Calculated properties

With DFT-HSE06, we obtain for Cu1 O6 Ta2 (space group P21/c) a HSE06 Raman efficiency of the most intense line above 50 cm⁻¹ of 163.2 10⁻⁹ per cm and steradian, a sum of HSE06 scattering efficiencies of all Raman peaks above 50 cm⁻¹ excluding longitudinal optical phonons of 921.8 10⁻⁹ per cm and steradian, a fraction of the total integrated Raman intensity in the strongest peak (HSE06) of 18 % and a highest zone-centre vibrational wavenumber from HSE06, excluding the LO shift of 917 cm⁻¹.
Calculations on delafossite CuAlO2 (space group R-3m) with DFT-HSE06 yield a HSE06 Raman efficiency of the most intense line above 50 cm⁻¹ of 37.9 10⁻⁹ per cm and steradian, a sum of HSE06 scattering efficiencies of all Raman peaks above 50 cm⁻¹ excluding longitudinal optical phonons of 67.0 10⁻⁹ per cm and steradian, a fraction of the total integrated Raman intensity in the strongest peak (HSE06) of 57 % and a highest zone-centre vibrational wavenumber from HSE06, excluding the LO shift of 773 cm⁻¹. As measured, it has a highest zone-centre phonon of 767.2 cm⁻¹ (rhombohedral delafossite, Raman spectroscopy).
Calculations on C1 Cl12 Zr6 (space group R-3) with DFT-HSE06 yield a HSE06 Raman efficiency of the most intense line above 50 cm⁻¹ of 2956.9 10⁻⁹ per cm and steradian, a sum of HSE06 scattering efficiencies of all Raman peaks above 50 cm⁻¹ excluding longitudinal optical phonons of 11783.9 10⁻⁹ per cm and steradian, a fraction of the total integrated Raman intensity in the strongest peak (HSE06) of 25 % and a highest zone-centre vibrational wavenumber from HSE06, excluding the LO shift of 697 cm⁻¹.